Computed values

According to WC, CaCuPtO4 in Imma has a largest spin moment on one atom of 0.555 μB.
According to HSE06, a neutral B interstitial defect (B_i) in MnPd14Ag in P4/mmm, tetragonal (32 atoms/cell) has a largest spin moment on one atom of 4.446 μB.
At the PBEsol level, a Nb-for-Mg substitution (NbMg) in Mg2PN3 in Cmc21, orthorhombic (sublattice concentration 1/12) (remark: doubtful: two programs disagree under PBEsol) shows a largest spin moment on one atom of 1.271 μB.
At the LDA level, NpI3 in P63/m, hexagonal (remark: not the ground state) shows a largest spin moment on one atom of 3.850 μB.
According to HISS, Be substituting for Co in L10 CoPt in P4/mmm (1 in 16) has a largest spin moment on one atom of 2.479 μB.
According to r2SCAN+rVV10, Cs3CrF6 in Fm-3m, cubic has a largest spin moment on one atom of 2.544 μB.
At the LDA level, a N-for-O substitution (NO) (next to 2 La, 1 Lu and 1 Y) in La3Y2LuO9 in P3m1, trigonal (x_N = 11.1%) (remark: doubtful: differences from other cells or methods may come from unequal k-meshes, smearings or other settings) shows a largest spin moment on one atom of 0.264 μB.
According to mBEEF, Ra2IrNiO6 in Fm-3m has a largest spin moment on one atom of 1.716 μB.
At the optB86b-vdW level, thortveitite-type Mn2P2O7 in C2/m, monoclinic (remark: not the ground state) shows a largest spin moment on one atom of 4.507 μB.
According to PBEsol, a neutral As vacancy (next to 1 B) in Ga2B4As3Sb3 in P3m1 (36-atom cell) has a largest spin moment on one atom of 0.192 μB.
At the r2SCAN+rVV10 level, VSb2Se4 in C2/m, monoclinic shows a largest spin moment on one atom of 2.631 μB.
According to HSE06, Fe2MnGeN in I4/mcm, tetragonal (remark: doubtful: the run may have ended in a false, metastable or unconverged electronic or spin state) has a largest spin moment on one atom of 3.478 μB.
According to r2SCAN+rVV10, BaRhSbO6 in P312, trigonal has a largest spin moment on one atom of 1.095 μB.
According to r2SCAN, FeSeO4 in Pmn21, orthorhombic (remark: not the ground state) has a largest spin moment on one atom of 3.550 μB.
At the BEEF-vdW level, spinel GeCu2O4 in I41/amd (remark: not the ground state) shows a largest spin moment on one atom of 0.606 μB. In experiments on it, the ordered moment is 0.89 μB (for Cu, roughly, at 2 K, by neutron diffraction, on a powder).
At the r2SCAN+D3(BJ)-ATM level, VOF in P41212, tetragonal shows a largest spin moment on one atom of 1.643 μB.